DFT results

compound & space group & system & functional & result & lab value \\
\hline
AlZr₆Mg & P4/mmm & - & GGA-PBEsol & cell length a 4.381 Å; c 8.724 Å; crystal density 5.937 g/cm3; mean NN distance 3.060 Å & - \\
Ir₂BaAs₂ & I4/mmm & - & r²SCAN & cell length a 4.068 Å; c 12.99 Å; crystal density 10.38 g/cm3; mean NN distance 2.653 Å & a = 4.052, c = 12.787 Å (polycrystal, 295 K, powder X-ray diffraction) \\
NiIr₄ & R3̄m & -1% (0001) biaxial strain & r²SCAN & cell length a 2.672 Å; c 32.47 Å; crystal density 20.54 g/cm3; mean NN distance 2.610 Å; shortest Ir–neighbor distance in the first coordination shell 2.569 Å; longest Ir–X distance (X = first-shell neighbor) 2.722 Å & - \\
monoclinic nitrogen dioxide & - & at 2 GPa & r2SCAN+D3(BJ) & cell length a 5.673 Å; b 4.423 Å; c 6.181 Å; crystal density 2.261 g/cm3; mean NN distance 1.184 Å; shortest N–neighbor distance in the first coordination shell 1.183 Å & NO2 (solid, Im-3) at ambient pressure: density = 1.979 g/cm³ (78 K); NO2 (P21/c): a = 5.917, b = 4.758 Å (diffraction, on the paper's own axes) \\